Simulation summary

| Compound | Symmetry | Case | Method | Remark | Result | lab value |
|---|---|---|---|---|---|---|
| MgScGaO4 | Imma, #74 | - | r2SCAN | - | calculated largest gap near EF 4.065 eV; calculated HOMO-LUMO gap 4.065 eV | - |
| LiMoC2 | R-3m, #166 | Bi_Mo, 1 out of 7 | SevenNet-0 (machine-learned potential) | - | substitutional energy 4.1 eV | - |
| Hf2Ge | I4/mcm | neutral Ge vacancy, under -2% of biaxial strain in the (001) plane, 24-atom cell, Ge-rich | LDA | doubtful: it includes the strain energy of another functional's geometry | formation energy E_f 3.6 eV | - |
| ScInN2 | R-3m, #166 | Sc_In^×, cell size N_atoms = 28 | r2SCAN | - | calculated largest gap near EF 2.115 eV; calculated HOMO-LUMO gap 2.115 eV | - |
| RbAu4In6 | P-6m2, #187 | - | r2SCAN | - | length of lattice vector a 8.190 Å; unit cell dimension c 4.480 Å | a = 8.079, c = 4.486 Å (293 K, X-ray diffraction) |
| tin monoxide | Pmn21, #31 | free-standing 2D crystal, 3-layer stack | PBE+D3(BJ) | - | cleavage energy 0.4 J/m^2 | - |
| Cs2Pt3S2Se2(110) slab | Fmm2, #42 | d_slab = 11.2 Å | r2SCAN | - | work function Φ 4.0 eV | - |
| LaCo4Ni | Cmmm | - | r2SCAN | doubtful: it includes the strain energy of another functional's geometry | E_form 0.0 eV per atom | - |